Calculated properties

ordered ZnS₀.₅Se₀.₅ in P6₃mc
functional: PBE+D3(BJ)
calculated smallest direct gap: 1.346 eV

CSi2O6 in C222, at 2 GPa
functional: PBEsol
calculated smallest direct gap: 6.069 eV

SrPbTi₂O₆ in Fm3̄m, +1.5% axial strain in the [111] direction
functional: HSE06
calculated smallest direct gap: 3.197 eV

TiPtSi in F4̄3m
functional: PBE
calculated smallest direct gap: 1.749 eV

Cs₂TlBiCl₆ in Fm3̄m, constrained to the Cs₂TlBiBr₆ lattice
functional: LDA
calculated smallest direct gap: 2.509 eV

SnS₂ in Fd3̄m
functional: PBE0@PBE
calculated smallest direct gap: 2.835 eV
experimental value: SnS2 (P-3m1): smallest direct gap = 2.88 eV (optical measurement)

ZnAl₂HfO₆ in P3̄m1
functional: HSE06
calculated smallest direct gap: 2.753 eV

ordered Ga₀.₇₅Al₀.₂₅Sb in Amm2
functional: PBE0@PBE
calculated smallest direct gap: 1.663 eV

TiSiO₄ in Cmmm
functional: HSEsol
calculated smallest direct gap: 2.631 eV

ordered Sn₀.₇₅Ge₀.₂₅S₀.₅Se₁.₅ in P3̄m1
functional: HSE06
calculated smallest direct gap: 1.080 eV

ordered Ge₀.₂₅Si₀.₇₅ in Pmn2₁
functional: r2SCAN
calculated smallest direct gap: 0.621 eV

ordered Sn₀.₅Ge₀.₅O₂ in Cmmm, +0.75% shear deformation between [010] and [001]
functional: PBE
calculated smallest direct gap: 0.628 eV